First-principles data

formula  symmetry  method  calculated E_gap [eV]  experiment
Ir  Cmcm  HSEsol+SOC  0.00  Ir (Fm-3m): band gap = 0 eV (a metal, no gap)